First-principles data

ordered SbSe₀.₅S₁.₅ in Cm / HSE06+D3(BJ) / calculated band gap Eg 1.7 eV
Ag₃AuSe₂ in R3̄c / GW (G0W0@HSE06) / calculated band gap Eg 1.0 eV [expt.: Ag3AuSe2 (I4132): band gap = 0.9 eV (powder, diffuse reflectance)]
ordered SrZr₀.₅Ti₀.₅O₃ in C2/m, under biaxial strain of +1.6% in the (001) plane, other dimensions fixed / DFT-HSE06 / calculated band gap Eg 4.0 eV
NbMoPt₆Zn₄ in I4/mmm / DFT-HSE06 / calculated band gap Eg 0.0 eV